{"formula": "Ni2GeSi", "sg": "Pmn2_1, #31", "xc": "SevenNet-0 (machine-learned potential)", "remark": "without LO-TO splitting", "highest zone-center phonon [cm⁻¹]": 340}
{"formula": "Ge2CO6", "sg": "C222", "case": "on the lattice of Si2CO6", "xc": "HSE06@PBE", "theoretical band gap [eV]": 6.0}
{"formula": "W2GeSi3", "sg": "Cm", "xc": "MACE-MPA-0 (machine-learned potential)", "bulk modulus [GPa]": 273}
{"formula": "Cd5Se2Te3", "sg": "I-4m2", "case": "at 2 GPa", "xc": "DFT-PBE", "hole mass (harmonic mean over directions) [m_e]": 0.145}
{"formula": "VReS4", "case": "sheet, +4.5% uniaxial strain along a shortest lattice vector", "xc": "DFT-HSE06", "electron affinity [eV]": 4.8}
{"formula": "CoCdSi2As2", "sg": "R3m, #160", "xc": "DFT-PBE", "density of states within about 0.2 eV of the Fermi level [states/eV per atom]": 0.552}
{"formula": "Mg2Pb", "sg": "Fm-3m", "case": "+3% uniaxial strain along [001]", "xc": "DFT-r2SCAN", "remark": "without LO-TO splitting", "highest zone-center phonon [cm⁻¹]": 218}
{"formula": "Pd", "xc": "DFT-PBE", "volume [Å³ per atom]": 15, "measured": "volume = 14.71 Å³/atom (diffraction)"}
{"formula": "intermetallic Pt3Hg", "sg": "Pm-3m, #221", "xc": "DFT-PBEsol", "density of states within about 0.2 eV of the Fermi level [states/eV per atom]": 0.991, "mean Fermi velocity [10⁵ m/s]": 3.857}
{"formula": "HfZr2CN2", "sg": "P3m1, #156", "xc": "DFT-PBE", "lattice constant a [Å]": 3.267, "lattice constant c [Å]": 7.984, "density [g/cm³]": 9.021, "mean distance to the nearest neighbour [Å]": 2.292, "shortest distance from N to its first shell of neighbours [Å]": 2.282, "longest distance from N to its first shell of neighbours [Å]": 2.340}
{"formula": "GeBiSb3Te7", "sg": "P3m1, #156", "case": "-0.8% [1-100] uniaxial strain", "xc": "rev-vdW-DF2", "volume [Å³ per atom]": 32}
{"formula": "MgCdZn2O4 (magnesium cadmium zinc oxide)", "sg": "Pm, #6", "xc": "SevenNet-0 (machine-learned potential)", "volume [Å³ per atom]": 14}